DFT results

[r2SCAN] tetragonal Bi2TmO4Br (P4/mmm), at 600 K: lattice thermal conductivity (a) = 4.2 W/(m K), lattice thermal conductivity (b) = 4.2 W/(m K), lattice thermal conductivity (c) = 0.75 W/(m K)
[r2SCAN+rVV10] monoclinic ZnSr2SbP (P21/m), at 300 K: lattice thermal conductivity (a) = 1.5 W/(m K), lattice thermal conductivity (b) = 3.8 W/(m K), lattice thermal conductivity (c) = 1.4 W/(m K)
[r2SCAN+rVV10] GeSeS (Pmm2), at 300 K: lattice thermal conductivity (a) = 30 W/(m K), lattice thermal conductivity (b) = 22 W/(m K), lattice thermal conductivity (c) = 1.1 W/(m K)
[r2SCAN+rVV10] rhombohedral CdS (R3m), at 300 K: lattice thermal conductivity (a) = 8.9 W/(m K), lattice thermal conductivity (b) = 8.9 W/(m K), lattice thermal conductivity (c) = 9.0 W/(m K); vs measured: CdS (greenockite, P63mc): thermal conductivity = 14 W/(m K) (in the basal plane); CdS (wurtzite, P63mc): thermal conductivity = 0.2 W/(cm K) (along c)
[r2SCAN] BaTiSi3O9 (P-6c2), at 600 K: lattice thermal conductivity = 2.0 W/(m K), isotopically pure lattice thermal conductivity = 2.0 W/(m K), lattice thermal conductivity in 100 nm grains = 1.9 W/(m K), lattice thermal diffusivity = 0.75 mm²/s, isochoric heat capacity = 2.69 MJ/(m³ K), heat capacity weighted anharmonic linewidth percent of frequency = 4.2
[r2SCAN] triclinic Ca2Se3O8 (P-1), at 600 K: lattice thermal conductivity = 0.94 W/(m K), isotopically pure lattice thermal conductivity = 0.94 W/(m K), lattice thermal conductivity in 100 nm grains = 0.89 W/(m K), lattice thermal diffusivity = 0.37 mm²/s, isochoric heat capacity = 2.54 MJ/(m³ K), heat capacity weighted anharmonic linewidth percent of frequency = 7.7
[r2SCAN] trigonal SrGeTeO6 (P312), at 600 K: lattice thermal conductivity (a) = 6.0 W/(m K), lattice thermal conductivity (b) = 6.0 W/(m K), lattice thermal conductivity (c) = 2.8 W/(m K)
[r2SCAN+U] O3-CrNaO2 (R-3m), at 600 K: lattice thermal conductivity = 11 W/(m K), isotopically pure lattice thermal conductivity = 11 W/(m K), lattice thermal conductivity in 100 nm grains = 9.0 W/(m K), lattice thermal diffusivity = 2.8 mm²/s, isochoric heat capacity = 3.79 MJ/(m³ K), heat capacity weighted anharmonic linewidth percent of frequency = 2.3
[r2SCAN+rVV10] orthorhombic SnBa2Se3F2 (Pnma), at 300 K: lattice thermal conductivity (a) = 2.4 W/(m K), lattice thermal conductivity (b) = 1.9 W/(m K), lattice thermal conductivity (c) = 1.7 W/(m K)
[r2SCAN] tetragonal PtS (P42/mmc), at 600 K: lattice thermal conductivity = 33 W/(m K), isotopically pure lattice thermal conductivity = 34 W/(m K), lattice thermal conductivity in 100 nm grains = 17 W/(m K), lattice thermal diffusivity = 15 mm²/s, isochoric heat capacity = 2.14 MJ/(m³ K), heat capacity weighted anharmonic linewidth percent of frequency = 0.51
[r2SCAN] hexagonal Rh2MgBa3O9 (P63/mmc), at 600 K: lattice thermal conductivity (a) = 1.9 W/(m K), lattice thermal conductivity (b) = 1.9 W/(m K), lattice thermal conductivity (c) = 2.0 W/(m K)
[r2SCAN] triclinic VZn2BiO6 (P-1), at 300 K: lattice thermal conductivity (a) = 1.7 W/(m K), lattice thermal conductivity (b) = 2.1 W/(m K), lattice thermal conductivity (c) = 1.4 W/(m K)
[r2SCAN+rVV10] orthorhombic SnZnSbAs (I212121), at 300 K: lattice thermal conductivity (a) = 12 W/(m K), lattice thermal conductivity (b) = 12 W/(m K), lattice thermal conductivity (c) = 11 W/(m K)
[r2SCAN+rVV10] rhombohedral AlGeS (R-3m), at 300 K: lattice thermal conductivity = 24 W/(m K), isotopically pure lattice thermal conductivity = 25 W/(m K), lattice thermal conductivity in 100 nm grains = 11 W/(m K), lattice thermal diffusivity = 14 mm²/s, isochoric heat capacity = 1.64 MJ/(m³ K), heat capacity weighted anharmonic linewidth percent of frequency = 0.60
[r2SCAN] Zr5Si4 (P41212), at 600 K (remark: metallic, and in good metals electrons carry most of the heat; by r2SCAN, their part is 8.9 W/(m K) at 300 K; the lattice part leaves out scattering by electrons, so may be too high): lattice thermal conductivity (a) = 3.9 W/(m K), lattice thermal conductivity (b) = 3.9 W/(m K), lattice thermal conductivity (c) = 3.1 W/(m K)
[r2SCAN] WLi2O4-I, at 300 K: lattice thermal conductivity = 3.3 W/(m K), isotopically pure lattice thermal conductivity = 3.4 W/(m K), lattice thermal conductivity in 100 nm grains = 2.2 W/(m K), lattice thermal diffusivity = 1.5 mm²/s, isochoric heat capacity = 2.21 MJ/(m³ K), heat capacity weighted anharmonic linewidth percent of frequency = 2.2
[r2SCAN] tetragonal WZnMg2N4 (I-42m), at 600 K: lattice thermal conductivity (a) = 19 W/(m K), lattice thermal conductivity (b) = 19 W/(m K), lattice thermal conductivity (c) = 14 W/(m K)
[r2SCAN] GeTa2O6 (Cc), at 300 K: lattice thermal conductivity (a) = 4.1 W/(m K), lattice thermal conductivity (b) = 5.3 W/(m K), lattice thermal conductivity (c) = 6.9 W/(m K)
[r2SCAN+rVV10] orthorhombic MnRb2S2 (Ibam), at 300 K: lattice thermal conductivity = 1.4 W/(m K), isotopically pure lattice thermal conductivity = 1.5 W/(m K), lattice thermal conductivity in 100 nm grains = 1.1 W/(m K), lattice thermal diffusivity = 1.1 mm²/s, isochoric heat capacity = 1.37 MJ/(m³ K), heat capacity weighted anharmonic linewidth percent of frequency = 3.3
[r2SCAN+rVV10] Sr3AlSb3 (Cmce), at 300 K: lattice thermal conductivity (a) = 1.4 W/(m K), lattice thermal conductivity (b) = 1.5 W/(m K), lattice thermal conductivity (c) = 1.8 W/(m K); vs measured: thermal conductivity = 1.1 W/(m K) (polycrystal, 297 K, less the electrons' part)
[r2SCAN] monoclinic Er2Na2B2TeO10 (P21/c), at 600 K: lattice thermal conductivity (a) = 1.6 W/(m K), lattice thermal conductivity (b) = 2.0 W/(m K), lattice thermal conductivity (c) = 2.3 W/(m K)
[r2SCAN] monoclinic EuLiP4O12 (C2/c), at 600 K: lattice thermal conductivity = 1.6 W/(m K), isotopically pure lattice thermal conductivity = 1.6 W/(m K), lattice thermal conductivity in 100 nm grains = 1.5 W/(m K), lattice thermal diffusivity = 0.58 mm²/s, isochoric heat capacity = 2.80 MJ/(m³ K), heat capacity weighted anharmonic linewidth percent of frequency = 4.1
[r2SCAN] trigonal GdCs3Sb2O6 (P-3m1), at 600 K: lattice thermal conductivity = 1.1 W/(m K), isotopically pure lattice thermal conductivity = 1.1 W/(m K), lattice thermal conductivity in 100 nm grains = 0.94 W/(m K), lattice thermal diffusivity = 0.64 mm²/s, isochoric heat capacity = 1.76 MJ/(m³ K), heat capacity weighted anharmonic linewidth percent of frequency = 6.0
[r2SCAN+rVV10] orthorhombic InSbS3 (Pnma), at 300 K: lattice thermal conductivity (b) = 2.5 W/(m K)